Crystal; Space group; System; Method; Remark; Result; experiment
Bh CoPt; P-6m2; -; SevenNet-l3i5 (machine-learned potential); -; "G_VRH 66.45 GPa; VRH-averaged elastic modulus E 181.8 GPa; C11 339.2 GPa; C12 225.3 GPa; C13 149.3 GPa; C33 349.6 GPa"; CoPt (phase not stated): Young's modulus = 196.13 GPa (tempered after quenching, partly ordered)
trigonal GeSi₅C₆; P3m1; at the lattice parameters of SnSi₅C₆; r²SCAN; -; "average nearest-neighbor distance 1.930 Å; average distance from the Ge site to its 4 nearest neighbors 1.981 Å"; -
rhombohedral ZnGeN₂; R3m; +1% [0001] uniaxial strain; PBEsol; -; "length of lattice vector a 3.177 Å; unit-cell edge length c 15.91 Å; mass density 5.945 g/cm3; average nearest-neighbor distance 1.875 Å; minimum distance from Zn to its nearest neighbors 1.962 Å; d_max from Zn to its first coordination shell 2.099 Å"; -
tetragonal LiMg₆GaO₈ (lithium magnesium gallium oxide); P4/mmm; +2% [110] uniaxial strain; PBE; doubtful; static relative permittivity 19.6; -
orthorhombic YAl₂N₃ (yttrium aluminum nitride); Immm; -; PBEsol; -; V/N 10.5 Å³ per atom; -
tetragonal ordered PbS₀.₆Te₀.₄; I4/mmm; under biaxial strain of +1.5% in the (110) plane, other dimensions fixed; rev-vdW-DF2; -; theoretical smallest direct gap 0.235 eV; -
O3-NaVO₂; -; at the lattice parameters of NaCrO₂; PBEsol; -; "average DOS within approximately ±0.2 eV of the Fermi level 0.858 states/eV per atom; average Fermi velocity 0.651 10⁵ m/s; spin polarization near the Fermi level 98.27 %; maximum site-projected spin moment 1.802 μB"; unstrained NaVO2 (C2/m): ordered moment = 0.98 μB (powder, for V)
trigonal FePtNi intermetallic; P3m1; -; r²SCAN; -; magnetic moment per atom 1.36 μB per atom; -
MgHg2SeTe2; P3m1; on the lattice of MgCd2SeTe2; PET-MAD-S 1.6 (machine-learned potential); -; B0 42 GPa; -
orthorhombic Li₂InFeO₄ (lithium indium iron oxide); F222; -; PBE; -; V/N 10.4 Å³ per atom; -
CdGeSe2; -; sheet; HSE06; -; theoretical band gap 0.69 eV; -
orthorhombic FeNiB₂ (iron nickel boride); Amm2; -1.2% [010] uniaxial strain; LDA; -; "d_max from B to its first coordination shell 2.104 Å; mean lateral strain ε_lat 0.404 %"; -